First-principles data

HSE06 gives Hf3Ga3Al2 (Pmmm) a bulk modulus of 111 GPa. SG4 gives Mg4NiPdGe2 (P-6m2) (on the lattice of Mg4PtPdGe2) a density of states N(E) averaged over approximately E_F ± 0.2 eV of 0.279 states/eV per atom. PBEsol predicts that PbGeAs2O8 (C2/m) (lattice parameters set to BaGeAs2O8 values) has a calculated energy band gap of 2.77 eV. PBEsol predicts that La3LuBiSb3 (Amm2) (+1.5% isotropic strain within the (001) plane) has a mean atomic volume of 32.9 Å3/atom. LDA gives HfTiAu2Cu2In2 (I-4) (remark: doubtful: it includes the strain energy of another functional's geometry) a heat of formation of -0.12 eV/atom. r2SCAN predicts that Cs2GaInI6 (P4/mmm) has a heat of formation of -1.18 eV/atom. WC predicts that MnP-type PdSn (uniaxially strained by +1.6% along [010]) has a density of states N(E) averaged over approximately E_F ± 0.2 eV of 0.255 states/eV per atom. TASK predicts that Fe2Pb (P-3m1) has a magnetic moment per atom of 1.82 μ_B/atom. rSCAN predicts that Ga2TeS (P4/mmm) (P = 2 GPa) has a density of states N(E) averaged over approximately E_F ± 0.2 eV of 0.319 states/eV per atom and an avg. Fermi velocity v_F of 9.405 10⁵ m/s. r2SCAN predicts that CuSbTe3 (Cmc21) has a heat of formation of -0.06 eV/atom. MACE-MPA-0 (machine-learned potential) gives RhIrNi2Al4 (Pmm2) a mean atomic volume of 12.9 Å3/atom. HSEsol predicts that Pd6In (R-3) has a density of states N(E) averaged over approximately E_F ± 0.2 eV of 0.621 states/eV per atom. HSE06 gives YRu3AlSn (P-6m2) a calculated energy band gap of 0.00 eV. PET-OMAD-S (machine-learned potential) predicts that ZrGeSi2O8 (P3) (remark: without LO-TO splitting) has a highest-frequency Γ mode without LO–TO splitting of 1160 1/cm. HSE06 gives BaVAs2O8 (C2/m) (at 5 GPa) a calculated energy band gap of 2.78 eV. PBEsol gives MnPd (P4/mmm) a mean atomic volume of 14.0 Å3/atom. Experiment gives it a volume of 14.84 Å³/atom (diffraction). PBEsol gives Fe4Cu3Pt2 (Imm2) (on the lattice of Fe4Pd3Pt2) a density of states N(E) averaged over approximately E_F ± 0.2 eV of 0.895 states/eV per atom, an electron spin polarization in an energy window around E_F of -61.61 % and a maximum local spin moment of 2.890 μ_B. r2SCAN gives Ni (Fm-3m) a mean atomic volume of 10.5 Å3/atom. In experiments on it, the volume is 10.94 Å³/atom (293 K, diffraction). HSE06+D3(BJ) gives gold trichloride (P2_1/c) a calculated lowest direct band-gap energy E_dir of 2.375 eV. MS2 predicts that trinickel silicide (Pm-3m) (-2% isotropic strain within the (110) plane) has a density of states N(E) averaged over approximately E_F ± 0.2 eV of 0.535 states/eV per atom, an avg. Fermi velocity v_F of 1.742 10⁵ m/s, a total energy per atom referenced to zero strain of 12.01 meV/atom and a mean in-plane stress (negative in compression) of -9.592 GPa. HSE06 predicts that Ba2SrWSe6 (C2/m) has a calculated energy band gap of 0.55 eV. r2SCAN predicts that MoPtGe (Pnma) has a heat of formation of -0.17 eV/atom. r2SCAN+D3(BJ) predicts that HfSeS4 (P2/m) has a mean atomic volume of 21.8 Å3/atom. r2SCAN gives Hf2Ir2CoNiAl2 (P-4m2) (+2% strain along [100], no Poisson relaxation) a density of states N(E) averaged over approximately E_F ± 0.2 eV of 0.420 states/eV per atom, an electron spin polarization in an energy window around E_F of 32.28 %, a maximum local spin moment of 1.446 μ_B and a uniaxial stress (tension positive) of 5.952 GPa. PET-OMat-S+D3(BJ) (machine-learned potential) predicts that La2ZrN2Se2 (I4/mmm) has a mean atomic volume of 19.8 Å3/atom. CHGNet 0.3.0+D3(BJ) (machine-learned potential) predicts that SrTiN2O8 (C2/c) (-2.4% isotropic strain within the (100) plane) has a total energy per atom referenced to zero strain of 6.032 meV/atom and a mean in-plane stress (negative in compression) of -3.734 GPa. PBEsol gives Ag2UO4 (Cmmm) (remark: without LO-TO splitting) a highest-frequency Γ mode without LO–TO splitting of 609 1/cm. PBEsol predicts that Ni2CuIn2 (P-3m1) (-3% isotropic strain within the (0001) plane) has a density of states N(E) averaged over approximately E_F ± 0.2 eV of 0.572 states/eV per atom, a total energy per atom referenced to zero strain of 20.05 meV/atom and a mean in-plane stress (negative in compression) of -6.480 GPa. MN15-L predicts that Au3AsSSe3 (Cm) has a calculated energy band gap of 0.00 eV. optB88-vdW predicts that C4N5Te3 (P-1) (P = 4.5 GPa) has a density of states N(E) averaged over approximately E_F ± 0.4 eV of 0.188 states/eV per atom. rMS-RPBEl gives Y3Pd2In3 (P-62m) (-2.4% isotropic strain within the (0001) plane) a mean in-plane stress (negative in compression) of -1.806 GPa. r2SCAN predicts that PtNiSi2 (Pm) (+0.8% isotropic strain within the (001) plane) has a density of states N(E) averaged over approximately E_F ± 0.4 eV of 0.267 states/eV per atom, a total energy per atom referenced to zero strain of 1.552 meV/atom and a mean in-plane stress (negative in compression) of 2.311 GPa.